Calculated properties

Crystal	Symmetry	Case	Method	Result	experiment
A15 Cr3Si	-	Ti_{Cr}, on 1 of 24 sublattice sites	GGA-PBEsol	a 4.481 Å; mean dopant-site bond length (CN = 14) 2.625 Å; atomic volume change ΔΩ/Ω0 1.106 %	-
Ba2LaSbO6	R-3	N substituting for O, 1 in 24	GGA-PBE	a 6.198 Å; lattice parameter c 14.98 Å; average distance from the dopant site to its nearest neighbor 2.060 Å; atomic volume change ΔΩ/Ω0 0.517 %	-
tetragonal FeCoNi	#107	-	GGA-PBEsol	a 2.454 Å; lattice parameter c 10.62 Å; density 9.009 g/cm³; average distance from each atom to its closest neighbor 2.449 Å; closest atom–atom distance 2.447 Å	-
tetragonal HfSnSi2O8	#119	vanadium substituting for tin, on 1 of 4 sublattice sites	GGA-PBE	a 6.600 Å; lattice parameter c 6.015 Å; mean dopant-site bond length (CN = 8) 2.131 Å; atomic volume change ΔΩ/Ω0 -1.269 %	-
cementite-type Pd3P	-	-	GGA-PBEsol	a 6.001 Å; b-axis length 7.406 Å; lattice parameter c 5.152 Å; density 10.16 g/cm³; average distance from each atom to its closest neighbor 2.317 Å; closest atom–atom distance 2.305 Å	a = 5.971, b = 7.445, c = 5.166 Å (diffraction, on the paper's own axes), density 10.275 g/cm³ (x-ray)
VNbSe4	Cmmm	-	GGA-PBEsol	a 8.665 Å; b-axis length 8.727 Å; lattice parameter c 3.352 Å; density 6.023 g/cm³; average distance from each atom to its closest neighbor 2.454 Å; closest atom–atom distance 2.415 Å	-
monoclinic GaB2N2As	#8	-	LDA	a 9.775 Å; b-axis length 3.019 Å; lattice parameter c 4.387 Å; density 5.480 g/cm³; average distance from each atom to its closest neighbor 1.708 Å; cell angle beta (conventional cell) 114.6 degrees	-
TiVSi4	F222	-	GGA-PBEsol	a 4.649 Å; b-axis length 8.037 Å; lattice parameter c 8.400 Å; density 4.468 g/cm³; average distance from each atom to its closest neighbor 2.483 Å; closest atom–atom distance 2.475 Å	-
orthorhombic SnMoS4	#59	-	PBE+D3(BJ)	a 3.344 Å; b-axis length 11.50 Å; lattice parameter c 6.228 Å	-
SnSi5C6	P3m1	P substituting for Si (site 1 of 5), 1 in 15	GGA-PBE	a 3.175 Å; lattice parameter c 15.61 Å; mean dopant-site bond length (CN = 4) 1.861 Å; atomic volume change ΔΩ/Ω0 -0.576 %	-
rhombohedral KScO2	#166	-	GGA-PBEsol	a 3.206 Å; lattice parameter c 18.20 Å; density 3.568 g/cm³; average distance from each atom to its closest neighbor 2.281 Å; closest atom–atom distance 2.145 Å	a = 3.22, c = 18.3 Å (α-NaFeO2 type, powder), density 3.46 g/cm³ (α-NaFeO2 type, powder)
monoclinic PtSTe	#8	-	GGA-PBEsol	a 10.39 Å; b-axis length 7.582 Å; lattice parameter c 8.351 Å	-
2H-SnS2	-	Al_{Sn}, -1.2% biaxial strain in the (0001) plane, 1/9 doping	PBE+D3(BJ)	a 3.623 Å; lattice parameter c 5.632 Å; mean dopant-site bond length (CN = 6) 2.448 Å; atomic volume change ΔΩ/Ω0 -3.883 %	-
monoclinic In2Ga4N3As3	#8	S_{As} (4-fold site), 16.7% S doping	r²SCAN	a 12.81 Å; b-axis length 3.688 Å; lattice parameter c 9.688 Å; mean dopant-site bond length (CN = 4) 2.531 Å; atomic volume change ΔΩ/Ω0 0.053 %	-
B20 CoGe	#198	-	GGA-PBE	a 4.639 Å; density 8.756 g/cm³; average distance from each atom to its closest neighbor 2.382 Å; closest atom–atom distance 2.382 Å	a = 4.631 Å (B20 (FeSi type), X-ray powder diffraction); CoGe (Ni3Sn4 type, C2/m): density 8.24 g/cm³ (pycnometric)
orthorhombic TiW2TaSi4	#25	Zn_{Si} (next to 6 Si, 2 Ta, 1 Ti and 3 W), 12.5% Zn doping	GGA-PBE	a 2.973 Å; b-axis length 7.980 Å; lattice parameter c 5.153 Å; mean dopant-site bond length (CN = 12) 2.845 Å; atomic volume change ΔΩ/Ω0 0.219 %	-